Computed values

| compound | space group | system | experimental value | theory | remark | result |
|---|---|---|---|---|---|---|
| AlOCl | Pmmn | - | - | r²SCAN+rVV10 | - | theoretical direct gap E_g^dir 6.90 eV |
| ZnCrF6 | R-3 | element: Li | - | r²SCAN+U | - | average voltage V_ave on Li uptake 5.18 V; theoretical specific capacity for lithium insertion 112 mAh/g |
| VO2F | Cmcm | - | - | r²SCAN+rVV10 | - | volumetric mass density 3.65 g/cm³; cohesive energy 5.51 eV atom⁻¹ |
| TiFeSi | P-62m | - | TiFeSi (ordered Fe2P-type superstructure, orthorhombic, Ima2): density = 5.57 g/cm³ (directly measured density) | r2SCAN meta-GGA | - | volumetric mass density 5.53 g/cm³; ΔE vs. competing phases -33 meV/atom; cohesive energy 5.32 eV atom⁻¹; density of states at the Fermi energy 0.45 per eV per atom |
| UFeGa | P-62m | - | - | r2SCAN meta-GGA | - | net magnetization 0.18 μB/atom |
| Cs2LiVF6 | I4/mmm | - | - | r²SCAN+rVV10 | - | net magnetization 0.20 μB/atom |
| α-AgAlO2 | - | - | - | AFQMC on cohesion (against r²SCAN) | - | AFQMC correction to E_coh -0.05 eV atom⁻¹ |
| Ra2SiS4 | C2/m | - | - | r²SCANh | - | E_f -1.82 eV atom⁻¹ |
| AlTaO4 | C2/m | - | volume = 11.73 Å³/atom (diffraction) | DFT (PBE) | - | atomic volume 12.1 Å³/atom |
| Ca2MnO3 | Pmmn | - | - | r²SCAN+U | - | atomic volume 12.8 Å³/atom |
| V2O3 | Ia-3 | - | - | r2SCAN meta-GGA | the magnetic order is undecided | net magnetization 0.80 μB/atom |
| Cs2RbCaF5 | Pmm2 | compare: mixture | - | DFT-LDA | - | volume V calculated within the local density approximation (LDA) 20.48 Å³/atom; E_form calculated within the LDA -3.306 eV atom⁻¹ |